Simulation summary

At the MS-PBEl level, trigonal Ba₃CaRh₂O₈ (P3̄m1, no. 164) shows a largest local magnetic moment (spin contribution) of 0.559 Bohr magnetons. At the GAM level, tetragonal YMnCoGe₂ (I4̄m2, no. 119) (remark: doubtful) shows a mean atomic volume of 16.9 Å^3/atom. According to r²SCAN, 2H-BaNiO3 (P63/mmc) (-1% biaxial strain in the (0001) plane) has a mean atomic volume of 13.0 Å^3/atom. Experimentally, unstrained BaNiO3 (P63/mmc) has a volume of 13.20 Å³/atom (diffraction). At the HSEsol level, tetragonal HfPd₂In (P4/mmm, no. 123) (uniaxially strained by +0.75% along [100]) shows a mean atomic volume of 17.7 Å^3/atom. According to GGA-PBEsol, BaCaBi (P4/nmm) (on the lattice of BaCaSb) has a mean nearest-neighbour distance of 3.334 Å and an average nearest-neighbor distance at the 9-coordinate Bi site of 3.453 Å. At the rMS-RPBEl level, orthorhombic IrMoO₅ (Pmma, no. 51) (remark: doubtful: it includes the strain energy of another functional's geometry) shows a formation energy per atom of -1.03 eV/atom. At the HSE level, tetragonal HgGa₆Al (P4/mmm, no. 123) (under 10 GPa pressure) (remark: doubtful) shows a density of states N(E) averaged over approximately EF ± 0.2 eV of 0.307 states/eV per atom. According to GGA-PBEsol, Fr4ZnP2 (R-3m) (on the lattice of Fr4CdP2) has an elastic tensor component C33 of 22.98 GPa, an elastic tensor component C44 of 4.92 GPa, a VRH Poisson's ratio of 0.271, a longitudinal acoustic velocity (polycrystalline average) of 1.891 km/s, a S-wave velocity of the polycrystalline material of 1.060 km/s and a θD^el of 98.73 K. According to r²SCAN, rhombohedral Zn₃ScInSe₆ (R3, no. 146) has a density of 4.858 g/cm3, a mean nearest-neighbour distance of 2.475 Å, a lattice parameter a of 7.020 Å, a lattice parameter c of 19.93 Å and an average nearest-neighbor distance at the 4-coordinate Sc site of 2.583 Å. At the PET-OMAD-S (machine-learned potential) level, tetragonal HfNi₂Si₂ (I4/mmm, no. 139) (uniaxially strained by -0.5% along [110]) shows a mean atomic volume of 13.2 Å^3/atom. According to r²SCAN, rhombohedral Al₈As₇Sb (R3, no. 146) has an onset of the high-absorption region (α ≥ 10/μm) of 2.096 eV, a R at 589 nm of 39.83 %, a refractive index n (λ = 589 nm) of 4.366, an extinction coefficient k at 589 nm of 0.481, a refractive index n (λ = 193 nm) of 1.424 and an extinction coefficient k at 193 nm of 2.693. According to r2SCAN+rVV10, trigonal Mo₃Co₂NiSi₃ (P3m1, no. 156) (uniaxially strained by -2% along [11̄00]) has a density of states N(E) averaged over approximately EF ± 0.2 eV of 0.517 states/eV per atom, a total energy per atom referenced to zero strain of 1.862 meV per atom and a uniaxial stress σ (positive in tension) of -2.339 GPa. At the HSEsol level, Pd2AlPb3 (Fmm2) shows a theoretical energy gap of 0.00 eV. According to GGA-PBEsol, orthorhombic V₂WSi₆ (C222, no. 21) (uniaxially strained by -2% along [001]) has a mean atomic volume of 12.6 Å^3/atom. According to GGA-PBEsol, orthorhombic W₂MoGe₂Si₄ (Fmm2, no. 42) (under +3% shear between [001] and [100]) has a mean nearest-neighbour distance of 2.602 Å, a minimum distance from Si to its nearest neighbors of 2.583 Å and a distance from silicon to the furthest atom in its first coordination sphere of 2.688 Å. According to r²SCAN, cubic Cd₃PbS₄ (Pm3̄m, no. 221) has a formation energy per atom of -0.64 eV/atom. At the BLYP level, Mn2MoN (P-6m2) shows a magnetization M of 0.26 Bohr magnetons per atom. According to r²SCAN, tetragonal Zr₄MoGa₃ (I4/mcm, no. 140) (under 8 GPa pressure) has a theoretical energy gap of 0.00 eV. At the mBJ level, orthorhombic Mg₂Cd₂S₂SeTe (Amm2, no. 38) shows an orientationally averaged effective hole mass (harmonic average) of 0.613 mₑ. According to HSE, orthorhombic ScPt₂Ge (Cmcm, no. 63) has a mean atomic volume of 16.5 Å^3/atom. At the SevenNet-l3i5 (machine-learned potential) level, tetragonal V₆WMo (P4/mmm, no. 123) shows a mean atomic volume of 14.0 Å^3/atom. According to GGA-PBEsol, tetragonal MnFe₃Ni₁₂ (P4/mmm, no. 123) has a density of states N(E) averaged over approximately EF ± 0.4 eV of 0.841 states/eV per atom, a spin polarization ratio near the Fermi energy of -38.36 % and a largest local magnetic moment (spin contribution) of 3.216 Bohr magnetons. At the r2SCAN+D3(BJ) level, hexagonal RuN₃O₃I (P6₃mc, no. 186) (at the lattice parameters of RuN₃O₃Br) (remark: doubtful) shows an electron effective mass m* of 6.03 mₑ. At the GGA-PBEsol level, monoclinic Mg₃WN₄ (C2/m, no. 12) shows an orientationally averaged effective hole mass (harmonic average) of 0.722 mₑ. At the GGA-PBEsol level, orthorhombic Be₂Zn₂STe₃ (Pmm2, no. 25) shows an electron effective mass m* of 0.32 mₑ. According to MS0, cubic CSe₂ (Pa3̄, no. 205) (remark: doubtful: it includes the strain energy of another functional's geometry) has a formation energy per atom of 0.77 eV/atom. At the MACE-MPA-0 (machine-learned potential) level, trigonal SrZn₅P₄ (P3̄m1, no. 164) shows a mean atomic volume of 19.1 Å^3/atom. According to HSE, monoclinic HfZr₃Ni₂Ge₂Si₂ (Cm, no. 8) (under 10 GPa pressure) has a theoretical energy gap of 0.00 eV. According to Stillinger-Weber (force field), tetragonal CdHgSe₂ (P4̄m2, no. 115) has a compression modulus of 53 GPa. According to revTPSS, Nb4ZrC4 (I4/m) (remark: doubtful: it includes the strain energy of another functional's geometry) has a formation energy per atom of -0.78 eV/atom. According to MACE-MPA-0 (machine-learned potential), orthorhombic HgMg₂SeTe₂ (C222, no. 21) has a formation energy per atom of -0.64 eV/atom. According to r²SCAN, tetragonal MgSnS₂ (P4/nmm, no. 129) (at the lattice parameters of MgSnSe₂) has a R at 589 nm of 33.95 %, a refractive index n (λ = 589 nm) of 3.500, a refractive index n (λ = 193 nm) of 1.873 and an extinction coefficient k at 193 nm of 1.576.